DFT results

Compound; Space group; experimental value; Functional; Remark; Result
ErAu; Pm-3m; volume = 21.94 Å³/atom (diffraction); r²SCANh; -; volume 22 Å³ per atom
BeBr2; Ibam; -; AM05; it relaxed far from the starting structure; computed band gap 5.6 eV
alpha-Al2O3; -; a = 4.758, c = 12.991 Å (sapphire, 298 K); optB88-vdW; -; "lattice constant a 4.797 Å; lattice constant c 13.077 Å"
Se4Sn2Sr; Fdd2, orthorhombic; -; HSEsol; it relaxed far from the starting structure; formation energy -0.9 eV per atom
EuGeLi2S4; I-42m, tetragonal; -; revPBE; -; spin moment of Eu 6.85 μB
B15Na; Imma, orthorhombic; a = 5.847, b = 10.298, c = 8.415 Å (diffraction, on the paper's own axes); optB88-vdW; -; "lattice constant a 5.844 Å; lattice constant b 10.275 Å; lattice constant c 8.455 Å"
Be; P63/mmc; C33 = 336.4 GPa (hcp, single crystal, 298 K), C44 = 162.5 GPa (single crystal, 298 K, adiabatic), C66 = 135.3 GPa (hexagonal); PBE+D3; -; "elastic constant C33 425 GPa; elastic constant C44 183 GPa; elastic constant C66 156 GPa"
1T-Se2Ti; P-3m1, trigonal; -; r²SCAN+rVV10, Reuss's bound, as under hydrostatic pressure; -; bulk modulus 31 GPa
perovskite BaZrS3; Pnma; a = 7.056, b = 9.962, c = 6.996 Å (distorted perovskite (GdFeO3 type), single crystal, 100 K, Pnma setting, single-crystal X-ray diffraction, on the paper's own axes); B3LYP; -; "lattice constant a 7.220 Å; lattice constant b 10.117 Å; lattice constant c 7.104 Å"
α-Fe2O3; R-3c; formation enthalpy = -824.2 kJ/mol (haematite, 298.15 K); vdW-DF3-opt2; -; formation energy -1.5 eV per atom
Sc5Si3; P63/mcm; -; B3LYP; -; volume 20 Å³ per atom
L12 ScPt3; Pm-3m; a = 3.958 Å (diffraction); PBE+D3; -; lattice constant a 3.958 Å
rock salt AsTm; Fm-3m, cubic; formation enthalpy = -72.8 kcal/mol, or -1.58 eV/atom (NaCl structure); HSE06+D3; -; formation energy -1.8 eV per atom
6H-B phase of Ba3NiO9Sb2; -; -; HSE06; -; formation energy -2.1 eV per atom
EuGeKS4; P21, monoclinic; -; revPBE; -; net magnetic moment 0.9 μB per atom
kyawthuite (BiO4Sb); -; -; PBE0; the highest of several in any direction; LO phonon at Γ 775 cm⁻¹